Task: estimate the vdW-DF-cx result for an Al-on-Ga substitution in Li$_2$AuGa (F-43m) (1 out of 8).
Answer: density of states within about 0.4 eV of the Fermi energy 0.305 states/eV per atom

Task: estimate the PBEsol result for a (11-20)-oriented MgZn$_3$S$_2$Se$_2$ surface (P3m1) (film thickness 3.9 Å).
Answer: surface formation energy 0.35 J/m²

Task: estimate the LAK result for the (1 0 0) face of stishovite (silica) (P4$_2$/mnm) (film thickness 6.3 Å).
Answer: EA 3.69 eV
When SiO2 (phase not stated) is measured, the electron affinity is 0.9 eV.

Task: estimate the r2SCAN result for cubic cadmium selenide (F-43m).
Answer: effective mass of electrons 0.09 mₑ
In experiments on CdSe (F-43m), the electron mass is 0.119 m_e (film, doped, 10.5 nm, 4.2 K, cyclotron resonance).

Q: What does PBEsol give for PtBiTe (P213) (remark: doubtful: it includes the strain energy of another functional's geometry)?
A: The ΔH$_f$ is -0.26 eV atom⁻¹.

Q: What does LAK give for Sc$_8$AlInN$_{10}$ (P2/m)?
A: The direction-averaged hole mass m$_h$ (harmonic mean) is 0.459 mₑ.

Q: What does r2SCAN give for a (11-20)-oriented TaSi$_2$C$_2$Sn surface (P3m1) (film thickness 9.3 Å)?
A: The surface formation energy is 1.57 J/m².

Task: estimate the PBEsol result for a neutral Li interstitial in WS3 (Imma) (32-atom cell).
Answer: maximum host-atom displacement 0.121 angstrom

Q: What does PBE+D3(BJ) give for a N-on-S substitution (site 2 of 2) in tantalum disulfide (TaS$_2$) (R-3m) (1 out of 16)?
A: The a-axis lattice constant is 3.320 angstrom, the cell parameter along the c axis is 35.23 angstrom, the mean distance between the dopant and its 3 nearest neighbours is 2.020 angstrom and the volume change per atom is -0.403 %.

Q: What does PET-OMat-S (machine-learned potential) give for Ta$_2$PdS$_6$ (C2/m) (remark: doubtful: it includes the strain energy of another functional's geometry)?
A: The ΔH$_f$ is -0.84 eV atom⁻¹.

Task: estimate the revPBE result for HfTiSi$_4$ (Amm2).
Answer: density of states within about 0.4 eV of the Fermi energy 0.279 states/eV per atom

Task: estimate the PBEsol result for a (1 0 0)-oriented NiCu surface (C2/m) (film thickness 4.0 Å).
Answer: surface formation energy 1.97 J/m²

Task: estimate the PBEsol result for P substituting for Se in a sheet of NbSSe (1 in 12).
Answer: energy of substitution 1.68 eV

Q: What does PBEsol give for an Al-on-Pb substitution in PbMgSeTe (R3m) (1 out of 7)?
A: The energy of substitution is 0.78 eV.

Task: estimate the MACE-MPA-0 (machine-learned potential) result for Ru$_2$Fe$_2$PdNi$_3$ (P4mm).
Answer: ΔH$_f$ 0.10 eV atom⁻¹

Q: What does PBE+D3(BJ) give for an atomically thin sheet of hexagonal gallium telluride (layer count 2)?
A: The ionisation energy is 4.88 eV.
When GaTe (C2/m) is measured, the ionisation energy is 4.95 eV.

Task: estimate the PBE result for the (11-20) surface of NiFe (R-3m) (3.7 Å film).
Answer: electron work function 3.79 eV

Q: What does r2SCAN give for a (1 0 0)-oriented alpha-potassium hydrogen difluoride surface (film thickness 5.6 Å)?
A: The calculated E$_g$ is 7.92 eV.

Task: estimate the PBE result for a Sb-on-Hg substitution (site 2 of 3) in HgZnS$_2$ (P3m1) (1 out of 9).
Answer: calculated widest band gap in the vicinity of the Fermi level 0.382 eV and calculated E$_{LUMO}$ − E$_{HOMO}$ 0.000 eV

Q: What does PET-MAD-S 1.6 (machine-learned potential) give for a (1 1 0)-oriented LuYOsAg surface (F-43m) (film thickness 4.8 Å)?
A: The surface formation energy is 1.26 J/m².

Task: estimate the LAK result for a Sn substitutional in germanium (Ge) (P-3m1) (1 out of 36) (remark: doubtful: it includes the strain energy of another functional's geometry).
Answer: energy of substitution 0.37 eV

Task: estimate the r2SCAN result for a neutral Sn-on-Ge antisite (next to 1 Ge and 3 Sn) in Sn2GeSi (P3m1) (32-atom cell).
Answer: density of states within about 0.4 eV of the Fermi energy 0.113 states/eV per atom

Task: estimate the LDA result for a (11-20)-oriented NaCrSe$_2$ surface (R-3m) (film thickness 5.5 Å).
Answer: maximum site-projected spin moment 2.960 μ_B

Q: What does PBE give for SrCaZr$_2$O$_6$ (I-42m)?
A: The ΔH$_f$ is -3.29 eV atom⁻¹.